DFT results

Compound & Symmetry & System & Theory & Volume [Å^3/atom] & measured \\
\hline
CrAu$_{5}$ & Cmmm & uniaxially strained by -2.4% along [010] & DFT (PBEsol) & 16.8 & - \\
C14 TiCr$_{2}$ & P6$_{3}$/mmc & -3% (0001) biaxial strain & r2SCAN meta-GGA & 12.9 & unstrained TiCr2 (P63/mmc): volume = 14.05 Å³/atom (diffraction) \\
YCuS2 & C2/m & - & HSE06 hybrid DFT & 20.8 & YCuS2 (Pnma): volume = 21.06 Å³/atom (diffraction) \\
TaTiCo2 & Pmmm & P4/mmm order & EAM (force field) & 14.1 & - \\